Simulation summary

CF$_{4}$ (#36), 1 GPa by PBEsol+D3 -> volume 11.1 Å³/atom; vs measured: CF4 (C2/c) at ambient pressure: volume = 13.32 Å³/atom (diffraction)
YNi2In (P63/mmc) by DFT-PBEsol -> formation energy -0.41 eV/atom
Mg$_{3}$ZnGe$_{8}$O$_{20}$ (#6) by MACE-MPA-0 (machine-learned potential) -> formation energy -1.96 eV/atom
Ir$_{5}$Ag (#123), cell parameters taken from Ir$_{5}$Cu by DFT-PBEsol -> density of states within about 0.2 eV of the Fermi level 0.854 states/eV per atom, shear modulus (Hill average) 205.1 GPa, Young's modulus (Hill average) 528.4 GPa, elastic constant C11 711.6 GPa, elastic constant C12 229.2 GPa, elastic constant C13 317.8 GPa
Cd$_{2}$AsN$_{3}$ (#36) by DFT-HSE06 -> calculated band gap 1.61 eV
Bi$_{2}$SbS$_{2}$ (#12), biaxially strained by +1.5% in the (001) plane by CHGNet 0.3.0 (machine-learned potential) -> volume 29.7 Å³/atom
Cd$_{2}$ZnS$_{2}$Se (#156), 6 GPa by DFT (LDA) -> volume 21.7 Å³/atom
ScTaFeGe2 (C2/m) by DFT-r2SCAN -> density of states within about 0.2 eV of the Fermi level 0.362 states/eV per atom, shear modulus (Hill average) 87.84 GPa, Young's modulus (Hill average) 223.2 GPa, Poisson's ratio (Hill average) 0.270, longitudinal speed of sound in a polycrystal 5.551 km/s, transverse speed of sound in a polycrystal 3.114 km/s
D022 TiAl3 (I4/mmm) by DFT-r2SCAN -> density of states within about 0.2 eV of the Fermi level 0.411 states/eV per atom, mean Fermi velocity 4.967 10⁵ m/s
ordered Si$_{0.5}$Ge$_{0.25}$Sn$_{0.25}$ (#10), biaxially strained by +1% in the (010) plane by PET-OMat-S (machine-learned potential) -> volume 25.1 Å³/atom
Mg2GaAl3O8 (R3m), -1.2% biaxial strain in the (10-10) plane by DFT-HSE06 -> calculated smallest direct gap 5.648 eV, hole mass (harmonic mean over directions) 2.183 m_e, energy relative to the unstrained cell 3.676 meV/atom, mean in-plane stress, positive in tension -4.904 GPa
NiAg5In4 (C2/m), +1.2% biaxial strain in the (001) plane by DFT-r2SCAN -> volume 20.8 Å³/atom
Ba$_{2}$MnS$_{3}$ (#62) by DFT-r2SCAN (remark: not the ground state) -> net magnetic moment 0.83 μB/atom
W$_{2}$N$_{3}$ (#194), 1.5 GPa by rVV10 -> density of states within about 0.2 eV of the Fermi level 0.401 states/eV per atom
Li$_{2}$HAsS$_{4}$ (#1) by DFT-PBEsol -> calculated smallest direct gap 2.015 eV
HfCu$_{4}$Zn (#216) by DFT-PBEsol -> density of states within about 0.2 eV of the Fermi level 0.195 states/eV per atom